| Compound | Symmetry | System | Theory | Result | experiment |
|---|---|---|---|---|---|
| In3LiP4Sr | P-43m, no. 215 | - | GW (G₀W₀@PBE) | calculated direct gap Eg,dir 0.850 eV | - |
| GeSi3 | Cm, no. 8 | uniaxial ε_[100] = +1%, ε⊥ = 0 | PBEsol | calculated direct gap Eg,dir 0.578 eV | - |
| GaHgInSe4 | Aem2, no. 39 | - | HSE06@PBE | calculated direct gap Eg,dir 1.126 eV | - |
| AgH8Li3N4 | I-4, no. 82 | (001) biaxial strain, ε = +3% | HSE06@PBE | calculated direct gap Eg,dir 3.509 eV | - |
| BaCaO8W2 | I-4, no. 82 | at 15 gigapascals | HSE06 | calculated direct gap Eg,dir 5.673 eV | - |
| HfLaNaO6Ti | F-43m, no. 216 | - | HSE06 | calculated direct gap Eg,dir 3.901 eV | - |
| Li2O7P2Pd | Imma, no. 74 | - | HSE06@PBE | calculated direct gap Eg,dir 2.717 eV | - |
| MoS3SeW | P3m1, no. 156 | at 1 gigapascals | LDA | calculated direct gap Eg,dir 1.694 eV | - |
| Mg2AsI | P3m1 | - | r2SCAN | calculated direct gap Eg,dir 2.305 eV | - |
| CuAu-ordered GaInP2 | P-4m2 | +2.4% biaxial strain in the (001) plane | LDA | calculated direct gap Eg,dir 0.797 eV | unstrained Ga0.5In0.5P (alloy, F-43m): band gap 1.98 eV |
| HfO8Si2Zr | I-4m2, no. 119 | - | PBE0@PBE | calculated direct gap Eg,dir 7.960 eV | - |
| La2O6PbTi | R-3, no. 148 | (0001) biaxial strain, ε = +1.2% | PBE | calculated direct gap Eg,dir 2.205 eV | - |
| AlN2Sc | Cm, no. 8 | (010) biaxial strain, ε = -0.5% | PBEsol | calculated direct gap Eg,dir 3.292 eV | - |
| Y3Sc2Al2N7 | R3m | -1.5% biaxial strain in the (0001) plane, other dimensions held | BLYP | calculated direct gap Eg,dir 0.917 eV | - |
| MgS | P63mc, no. 186 | (0001) biaxial strain, ε = -2.4% | WC | calculated direct gap Eg,dir 3.479 eV | - |
| K2NbO6Ta | P4/mmm, no. 123 | (001) biaxial strain, ε = +2% | GW (G₀W₀@PBE) | calculated direct gap Eg,dir 2.953 eV | - |
| H2KO3PS | Cm, no. 8 | - | HSE06@PBE | calculated direct gap Eg,dir 6.055 eV | - |
| Cs2CdSe2O6 | R-3m | -1.5% biaxial strain in the (10-10) plane | LDA | calculated direct gap Eg,dir 4.038 eV | - |
| CdS4Zn3 | P3m1, no. 156 | (10-10) biaxial strain, ε = +1.5% | PBE | calculated direct gap Eg,dir 1.372 eV | Cd0.25Zn0.75S (alloy, P63mc): band gap 3.2 eV (film, optical absorption) |
| brookite O2Ti | - | [010], [001] shear strain component = +3.6% | PBE | calculated direct gap Eg,dir 2.449 eV | unstrained O2Ti (brookite, Pbca): band gap 3.3 eV (approximate value) |
| F4H3K | R-3c, no. 167 | - | HSE06@PBE | calculated direct gap Eg,dir 9.571 eV | - |
| Si11Sn | P-4m2, no. 115 | - | PBE+D2 | calculated direct gap Eg,dir 0.308 eV | - |
| GeSi4 | C2/m, no. 12 | +3% uniaxial strain parallel to [010] | HSE06@PBE | calculated direct gap Eg,dir 1.408 eV | - |
| rock-salt NaF | Fm-3m | at 3 GPa | GW (G₀W₀@PBE) | calculated direct gap Eg,dir 11.27 eV | NaF (NaCl structure, Fm-3m) at ambient pressure: band gap 12.0 eV (approximate value) |
| α-HNaO | - | -1% uniaxial strain parallel to [100] | revPBE+D3(BJ) | calculated direct gap Eg,dir 3.057 eV | - |
| Li2PbGeS4 | I-4 | -2% biaxial strain in the (001) plane | HSE06 | calculated direct gap Eg,dir 2.539 eV | - |
| fluorite F2Mg | Fm-3m, no. 225 | - | GW (G₀W₀@PBE) | calculated direct gap Eg,dir 10.61 eV | F2Mg (P42/mnm): band gap 12.2 eV |
| Se8Sn7Zn | Cm, no. 8 | - | HSE06@PBE | calculated direct gap Eg,dir 0.720 eV | - |
| Cs3KRb2Cl3Br3 | Cmm2 | +1.2% biaxial strain in the (010) plane | PW91 | calculated direct gap Eg,dir 4.134 eV | - |
| Bi2ClLaO4 | P4/mmm, no. 123 | [110], [001] shear strain component = +2.25% | PBEsol | calculated direct gap Eg,dir 1.520 eV | unstrained Bi2ClLaO4 (P21/c): band gap 2.79 eV (powder, optical absorption edge) |
| NiAs-type MnSe | P63/mmc, no. 194 | - | B3LYP | calculated direct gap Eg,dir 2.666 eV; maximum site-projected spin moment 4.344 Bohr magnetons | MnSe (F-43m): band gap 3.4 eV (film) |
| O6Pb2TiZr | Amm2, no. 38 | - | PBE0 | calculated direct gap Eg,dir 4.040 eV | - |